Simulation summary

Calculations on Li3Ag in Fm-3m, No. 225 ((001) biaxial strain, ε = +1.6%) with BLYP yield a volume of 17.1 Å3/atom. Calculations on MoAl2 in P4/mmm, No. 123 ((001) biaxial strain, ε = -0.75%) with PBE yield a volume of 18.9 Å3/atom. Calculations on ZrPt2NiGe4 in Pm, No. 6 with PBE yield a volume of 17.3 Å3/atom. Calculations on MgNi2P in Pnma with PET-MAD-S 1.6 (machine-learned potential) yield a volume of 12.5 Å3/atom. With PET-OMat-S (machine-learned potential), we obtain for NaFe4Sb12 in Im-3, No. 204 a volume of 23.0 Å3/atom. With MACE-MPA-0 (machine-learned potential), we obtain for Sr2TiNbO6 in P4/mmm, No. 123 a volume of 13.0 Å3/atom. Calculations on Ru4AsP in P4mm with r²SCAN yield a volume of 14.2 Å3/atom. With rev-vdW-DF2, we obtain for GePb2C2 in R3m a volume of 19.8 Å3/atom. With PET-OMAD-S (machine-learned potential), we obtain for Al3GaAs4 in P-43m, No. 215 a volume of 22.9 Å3/atom. Calculations on CsRbPtI6 in F-43m, No. 216 ((111) biaxial strain, ε = -0.8%) with r²SCAN yield a volume of 41.5 Å3/atom. Calculations on MgGe3O7 in C2, No. 5 with rigid-ion Morse (force field) yield a volume of 11.3 Å3/atom. With rev-vdW-DF2, we obtain for platinum monogermanide in R-3m, No. 166 a volume of 22.4 Å3/atom. Experiment gives PtGe (Pnma) a volume of 16.14 Å³/atom (diffraction). With TPSS, we obtain for YInN2 in R-3m a volume of 13.7 Å3/atom. Calculations on PdNi3Ge4 in Pm, No. 6 (-2.4% uniaxial strain parallel to [100]) with PBE yield a volume of 14.4 Å3/atom. Calculations on In2GaAlO6 in R3, No. 146 ((11-20) biaxial strain, ε = +2%) with SevenNet-l3i5 (machine-learned potential) yield a volume of 11.5 Å3/atom. With PBEsol, we obtain for CrInF5 in Immm (remark: doubtful) a volume of 15.1 Å3/atom. Calculations on Hg2SeTe in R3m, No. 160 with r2SCAN+SOC yield a volume of 32.2 Å3/atom. With PBE, we obtain for Sn3N4 in P31c a volume of 17.4 Å3/atom. Calculations on Al3Sb2Bi in I-4m2 with optB88-vdW yield a volume of 31.6 Å3/atom. With MACE-MPA-0 (machine-learned potential), we obtain for YAl3O6 in R3 a volume of 9.9 Å3/atom. With PBE, we obtain for Zn2SSe in Cm, No. 8 a volume of 21.9 Å3/atom. Calculations on WSTe in P-6m2, No. 187 (+2.4% uniaxial strain parallel to [11-20]) with MACE-MPA-0+D3(BJ) (machine-learned potential) yield a volume of 21.4 Å3/atom. With MACE-MPA-0 (machine-learned potential), we obtain for TaCo2Al in P4/mmm, No. 123 a volume of 13.0 Å3/atom. Calculations on Li2CuBi in Fm-3m with PBE yield a volume of 17.4 Å3/atom. Calculations on Ge3SiS8 in R-3m, No. 166 with LDA yield a volume of 18.2 Å3/atom. With PBEsol, we obtain for Ti6AlSiC4 in P-6m2, No. 187 a volume of 12.1 Å3/atom. With LDA, we obtain for InGa3Se2S2 in P3m1, No. 156 ((0001) biaxial strain, ε = +3%) a volume of 24.2 Å3/atom. Calculations on SrNbO3 in Pm-3m, No. 221 (at a pressure of 20 GPa) with PBEsol yield a volume of 11.9 Å3/atom. Measurements on SrNbO3 (Pnma) at ambient pressure find a volume of 13.07 Å³/atom (diffraction). With PET-MAD-S 1.6+D3(BJ) (machine-learned potential), we obtain for Na3Li3Cl4I2 in P2/m, No. 10 ((100) biaxial strain, ε = -1.5%) a volume of 21.7 Å3/atom. Calculations on Cs2FeP2O7 in Cc, No. 9 with PBE+U yield a volume of 20.2 Å3/atom. Calculations on ZrPtSe4 in P2/m, No. 10 with rev-vdW-DF2 yield a volume of 23.5 Å3/atom. Calculations on AlBN2 in P-6m2 with PET-OMat-S+D3(BJ) (machine-learned potential) yield a volume of 12.5 Å3/atom.